Calculated properties

Formula & Space group & Case & measured & Functional & Remark & Result \\
\hline
cubic Co$_3$PtN & Pm-3m & +2% biaxial strain in (001), no Poisson relaxation & - & HSE06 & - & near-Fermi-level density of states (DOS, window half-width ≈ 0.2 eV) 0.193 states/eV per atom; spin polarization near the Fermi level -50.57 %; max. atomic spin moment m$_s$ 2.108 μB; energy difference ΔE with respect to the unstrained lattice 11.30 meV/atom; average in-plane stress (tensile positive) 7.743 GPa \\
zincblende cadmium(II) sulfide & - & +2.4% uniaxial deformation along [111] & unstrained CdS (F-43m): volume = 24.81 Å³/atom (diffraction) & PET-OMat-S (machine-learned potential) & - & average volume per atom 26.4 Å³/atom \\
cubic CaAlLaGa & F-43m & - & - & OFR2 & - & heat of formation -0.41 eV/atom \\
cubic YRhPtZn & F-43m & - & - & WC & - & near-Fermi-level density of states (DOS, window half-width ≈ 0.2 eV) 0.522 states/eV per atom; Fermi velocity averaged over the Fermi surface 4.342 10⁵ m/s \\
monoclinic Ti$_2$Ni$_2$Pd & C2/m & - & - & PET-OMat-S (machine-learned potential) & - & bulk modulus B 157 GPa \\
rhombohedral scandium sesquisulfide (Sc$_2$S$_3$) & R-3c & - & Sc2S3 (Fddd): band gap = 2.8 eV & HSE06 & - & calculated energy band gap 2.59 eV \\
Fe2Ni2Al & R-3m & - & - & SevenNet-0 (machine-learned potential) & - & lowest zone-centre optic mode frequency (negative when imaginary) 159.1 cm⁻¹ \\
W5Mo & P-3m1 & - & - & r2SCAN+SOC & - & average volume per atom 15.9 Å³/atom \\
tetragonal HfAu$_4$ & I4/m & -0.5% uniaxial deformation along [001] & - & r2SCAN & - & average volume per atom 17.8 Å³/atom \\
rhombohedral AgBa$_2$TlI$_6$ & R3 & - & - & r2SCAN & - & hole conductivity effective mass (directional harmonic mean) 0.959 m0 \\
tetragonal HfPt$_2$Au & P4/mmm & constrained to the HfPt$_2$Ni lattice & - & r2SCAN & - & mean nearest-neighbour distance 2.764 Å; average nearest-neighbor distance at the 12-coordinate Au site 2.770 Å \\
AlGaSb2O8 & P2 & - & - & HSE06 & doubtful: it includes the strain energy of another functional's geometry & enthalpy of mixing ΔH$_{mix}$ from the P2/c end members AlSbO$_4$ and GaSbO$_4$ 3.764 meV/atom \\